DFT results

With HSE, we obtain for Li2O(001) (space group P42/mnm, tetragonal) (18.4 Å film) a surface energy of 1.24 J/m2.

With revTPSS, we obtain for the Co_Sb^0 defect in CoSb2O6 (space group P-31m, trigonal) (27-atom cell) (remark: not the ground state) a theoretical widest gap near the Fermi level of 0.756 eV and a theoretical gap between filled and empty levels of 0.000 eV. In experiments on undoped CoSb2O6 (P42/mnm), the optical gap is 1.82 eV (powder, UV-visible spectroscopy).

Calculations on Ru2PtCuAl2 (space group Cmmm) with HSE yield a density of states within about 0.2 eV of the Fermi level of 0.480 states/eV per atom.

Calculations on gamma′-Pt3Al(311) (3.5 Å film) with HISS (remark: doubtful: the cells may differ in a second way, such as a distortion that only some of them made, so their differences needn't come from the stated change) yield a work function of 5.17 eV.